Computed values

TaVO5 [P21/m], +2.4% biaxial strain in the (001) plane by PBE → volume 13.5 A^3/atom; vs expt.: unstrained TaVO5 (Pnma): volume 16.19 Å³/atom (diffraction)
TaNbC [P3m1, No. 156] by PBEsol → volume 13.7 A^3/atom
ReP2 [P63/mmc, No. 194] by PBEsol → volume 15.4 A^3/atom
SrCoV3O8 [R-3m, No. 166] by PBE+U → volume 14.3 A^3/atom
ZrTi2VSi4 [Pmm2], at 4 GPa by PBE → volume 15.0 A^3/atom
Pb2GaVO6 [P4/mmm, No. 123] by PET-MAD-S 1.6 (machine-learned potential) → volume 11.7 A^3/atom
Co3ZnSi5 [P3m1], +3.6% biaxial strain in the (0001) plane by GFN1-xTB (tight binding) → volume 14.5 A^3/atom
HfZrTiN3 [P3m1, No. 156], (0001)-plane biaxial strain: +1.5% by PBEsol → volume 11.0 A^3/atom
Pt2NiCu9 [P4/mmm, No. 123] by PBEsol → volume 12.0 A^3/atom
Fe9Co5Ni2 [P4/mmm, No. 123] by MEAM (force field) → volume 11.6 A^3/atom
wurtzite cadmium sulfide, (0001)-plane biaxial strain: +1.6% by LDA → volume 24.1 A^3/atom; vs expt.: unstrained CdS (P63mc): volume 25.12 Å³/atom (diffraction)
Sc2Pd2Pb [P4/mbm, No. 127] by PBEsol → volume 19.0 A^3/atom
BaAl2TiO6 [I-42m, No. 121] by PBEsol → volume 10.6 A^3/atom
PbSnSSe [R3m, No. 160], at 3 gigapascals by PBE → volume 25.9 A^3/atom
Pt3CoGeSi3 [Pm, No. 6], at 16 gigapascals by PBEsol → volume 13.4 A^3/atom
NaSrLaTeO6 [F-43m] by r2SCAN → volume 13.1 A^3/atom
defect chalcopyrite CdAl2Te4 [I-4, No. 82] by MACE-MPA-0 (machine-learned potential) → volume 34.1 A^3/atom
WTiGe2Si2 [P4mm, No. 99] by MACE-MPA-0 (machine-learned potential) → volume 14.6 A^3/atom
Fe3Ni3AlSb [Amm2, No. 38], (001)-plane biaxial strain: -1.5% by SevenNet-l3i5 (machine-learned potential) → volume 12.4 A^3/atom
CuAsSe2 [I-42d, No. 122] by PBEsol → volume 23.9 A^3/atom
Pt2S3Se [P3m1, No. 156] by PBE+D3(BJ) → volume 17.9 A^3/atom
MgTi2O4 [Fd-3m, No. 227], (001)-plane biaxial strain: -0.8% by PET-OMat-S (machine-learned potential) → volume 11.1 A^3/atom
MgHg5S6 [P3m1, No. 156] by PET-OMat-S (machine-learned potential) → volume 26.3 A^3/atom
TaWSe4 [P-6m2, No. 187] by rev-vdW-DF2 → volume 21.3 A^3/atom
Hf2TiCN2 [I4/mmm, No. 139] by PBE → volume 11.2 A^3/atom
LaLuO3 [P3m1] by SevenNet-l3i5 (machine-learned potential) → volume 14.7 A^3/atom
Ca2NiGe3 [Pnnm] by PBE → volume 20.6 A^3/atom
Sn5SbAs6 [Cm, No. 8] by LDA → volume 24.0 A^3/atom
HfRe2 [P63/mmc, No. 194], (0001)-plane biaxial strain: +1.5% by r2SCAN → volume 17.4 A^3/atom
Rb2Sn2H5Br [P4/mmm, No. 123], at 2 gigapascals by PBE → volume 20.5 A^3/atom
Zn4SSe2Te [I-4, No. 82], uniaxial strain ∥ [100]: +1.5% by Stillinger-Weber (force field) → volume 23.6 A^3/atom
B3PAsSb [P3m1, No. 156] by PBE → volume 14.7 A^3/atom